1. NbVMo2 in P4/mmm: r²SCAN calculated band gap 0.00 eV
2. Ta4Pt3 in P6/mmm: vdW-DF-C09 calculated band gap 0.00 eV
3. wurtzite InP, +1.5% [1-100] uniaxial strain, lateral dimensions fixed: WC calculated Eg^dir 0.512 eV [experiment: InP (P63mc): band gap = 1.42 eV (nanostructure, 300 K, photoluminescence)]
4. tetragonal AgInSe2: ωB97X calculated band gap 4.78 eV [experiment: band gap = 1.2 eV (polycrystal, 295 K, optical transmittance)]
5. Zr8Pt2CuNi in I4/mmm: HISS DOS within ~0.4 eV of EF 0.515 states/eV per atom, ΔE_mix vs. P4/mmm Zr4PtCu and P4/mmm Zr4PtNi 7.511 meV atom⁻¹
6. ZnSnPAs in I212121: HSE mean atomic volume 24.1 A^3/atom
7. HfInS2 in R-3m: GGA-PBEsol heat of formation -1.17 eV atom⁻¹
8. ZnSiO3 in R3c: HSE calculated band gap 5.79 eV
9. TaRu5 in P4/mmm: r²SCAN mean atomic volume 14.3 A^3/atom
10. 6H-Ba4Ta2O9 in P6_3/m: r²SCAN (remark: without LO-TO splitting) highest Γ-point phonon frequency 804 cm^-1
11. ZrGa2Al3 in P-4m2: vdW-DF-cx DOS within ~0.4 eV of EF 0.404 states/eV per atom
12. Mo2P3 in P-6m2: HISS mean atomic volume 15.0 A^3/atom
13. TiS in Cmcm: r²SCAN mean atomic volume 14.8 A^3/atom [experiment: TiS (R-3m): volume = 14.86 Å³/atom (diffraction)]
14. Hf3Se5Te in R3: rVV10 Voigt–Reuss–Hill shear modulus 21.78 GPa, VRH-averaged elastic modulus E 53.66 GPa, elastic stiffness c11 104.0 GPa, elastic stiffness c12 22.00 GPa, elastic stiffness c13 10.76 GPa, elastic stiffness c33 39.99 GPa
15. TiWIrAl3 in Amm2: GGA-PBEsol lowest optical phonon frequency at Γ (imaginary shown as negative) 116.4 cm^-1
16. Co2AgSn4 in R-3m: GGA-PBEsol lowest optical phonon frequency at Γ (imaginary shown as negative) 77.57 cm^-1